Computed values

Calculations on the (001) surface of RhAsTe (P213) (6.2 Å film) with vdW-DF-cx yield an electron affinity χ of 4.5 eV.
In experiments on BiSeI (Pnma), the electron affinity is 4.1 eV (film, UPS ionisation energy minus the measured optical gap). With PBEsol+D3(BJ), we obtain for a two-dimensional crystal of bismuth selenoiodide (#11) (3 layers) an electron affinity χ of 4.7 eV.
Calculations on the (100) surface of Al4PAs2Sb (I-42m) (14.4 Å film) with r2SCAN+rVV10 yield an electron affinity χ of 4.7 eV.
Calculations on the (010) In2Ga2N3As surface (#8) (5.1 Å film) with r2SCAN meta-GGA yield an electron affinity χ of 4.5 eV.
With optB88-vdW, we obtain for a sheet of Sn2HfSiO6 (R3) (3 layers) (remark: doubtful) an electron affinity χ of 2.4 eV.
With HISS, we obtain for a (100) thin film of MgBiS2Br (about 13 Å thick (on the ordered crystal's own axes), with In for the outermost Bi) an electron affinity χ of 3.4 eV.
Calculations on the (010) ScAuSnS2Se surface (#63) (14.0 Å film) with vdW-DF2 yield an electron affinity χ of 4.2 eV.
Calculations on a two-dimensional crystal of Nb2Mo2O11 (#166) (1 layer) with rVV10 yield an electron affinity χ of 6.5 eV.
With DFT (PBEsol), we obtain for the (010) KCNS surface (#57) (6.6 Å film) an electron affinity χ of 1.9 eV.
With HSE06 hybrid DFT, we obtain for a two-dimensional crystal of ordered W0.5Mo0.5S0.5Te1.5 (#11) (1 layer) (remark: doubtful) an electron affinity χ of 3.9 eV.
With PBEsol+D3(BJ), we obtain for a two-dimensional crystal of ordered InSe0.5S0.5 (#186) (4 layers) an electron affinity χ of 4.7 eV.
With TASK, we obtain for the (11-20) NaLaSe2 surface (#166) (13.0 Å film) an electron affinity χ of 1.5 eV.